crystal; symmetry; system; experimental value; theory; remark; result
HoTaO4; P2/c; (010) surface; -; the study of adsorption in HSE06+D4 (starting from r²SCAN's structures); -; HSE06-D4 adsorption energy of OH 2.00 eV
VS; P63/mmc; interstitial Li; -; r²SCAN; -; "V(host + one Li atom) − V(host) 9.3 Å^3; net spin moment change of the simulation cell after inserting one lithium atom 0.00 μB"
Li4Ni3Sn3Sb2O16; Cm; neutral vacancy on the O sublattice; -; r²SCAN+U; -; change in net spin moment caused by a single vacancy 0.00 μB
HfRuP; P-62m; -; -; r²SCAN; -; "mass per unit volume 11.55 g/cm³; ΔE vs. competing phases 14 meV/atom; cohesive energy of the solid 6.49 eV/atom; N(EF) 0.70 per eV per atom"
FeNi7; Fm-3m; interstitial Be; -; r²SCAN; -; "binding energy Eb of one inserted Be atom -1.82 eV; V(host + one Be atom) − V(host) 10.2 Å^3; net spin moment change of the simulation cell after inserting one beryllium atom -0.95 μB"
SrMg16Al12; I-43m; -; -; r²SCAN; -; E_form -0.04 eV/atom
CoIn4; P4/mmm; -; -; r²SCAN; -; "largest atomic magnetic moment 1.35 μB; saturation magnetization 0.00 T; absolute value of the spin polarization at EF 0.00 %; FM stabilisation energy against the most favourable competing order -32 meV per magnetic atom"
CaMg(AsO4)F; C2/c; -; volume 12.11 Å³/atom (diffraction); r²SCAN+rVV10; -; atomic volume 12.0 Å3/atom
In6TeO12; R-3; (0001) surface plane; -; the study of adsorption in HSE06+D4 (starting from r²SCAN's structures); at this coverage; ΔE_ads of H (HSE06-D4) -0.256 eV
UCo2Si2; I4/mmm; (103) surface plane; -; RPBE; -; "DFT (RPBE) adsorption energy for N* -1.32 eV; DFT (RPBE) adsorption energy for O* -1.58 eV; nitrogen adsorption energy minus oxygen adsorption energy calculated with the RPBE functional 0.257 eV"
B6P; R-3m; -; density 2.599 g/cm³ (boron carbide type, 300 K, pycnometric); HSE06; -; "theoretical smallest direct band-gap energy Eg,dir 3.49 eV; mass per unit volume 2.63 g/cm³; ΔE vs. competing phases -185 meV/atom"
ZnScGaO4; C2/m; (100) surface; -; r²SCAN+rVV10; -; "IE (semilocal DFT) 7.17 eV; depth of the conduction band minimum below the vacuum level in semilocal DFT 4.05 eV"